Simulation summary

hexagonal DyCo3B2 (P6/mmm) by r2SCAN meta-GGA => mean atomic volume 11 Å3/atom; vs expt.: volume = 11.02 Å³/atom (diffraction)
rhombohedral Li2HfTaIrPtGa2 (R3m) by HSE06 hybrid DFT => formation energy -0.8 eV per atom
tetragonal CdGa2SnP4(211) surface (I-42m) by r²SCAN+rVV10 => γ_surf 1.0 J m-2
rhombohedral BaCeN2 (R-3m) by r2SCAN meta-GGA => modulus of rigidity 47 GPa, elastic modulus 123 GPa
rhombohedral MgV2B6(10-11) surface (R-3m) by r2SCAN meta-GGA => electron work function 4.2 eV
rhombohedral BeAlAsTe (R3m), temperature: 450 by r2SCAN meta-GGA => lattice contribution to the thermal conductivity at 450 K, maximized over direction (Boltzmann equation, r2SCAN functional) 37.14 W/m-K, lattice contribution to the thermal conductivity at 450 K (directional average, single isotope per element, r2SCAN + BTE) 37.55 W/m-K, proportion of heat-carrying phonon scattering due to four-phonon interactions in an r2SCAN BTE calculation at 450 K 15.8 %, thermal-conductivity-weighted median phonon mean free path at 450 K from r2SCAN BTE calculations 108.7 nm, κ_lat along the a axis at 450 K from the phonon Boltzmann equation in r2SCAN 37.14 W/m-K, lattice thermal cond. κ_latt ∥ b (T = 450 K, r2SCAN, Boltzmann eq.) 37.14 W/m-K
tetragonal CrNbO4 (P-42_1m) by r²SCAN+U => total magnetic moment per atom 0.0 μB/atom
orthorhombic Pt2S5 (Pmmm) by r²SCAN+rVV10 => total magnetic moment per atom 0.0 μB/atom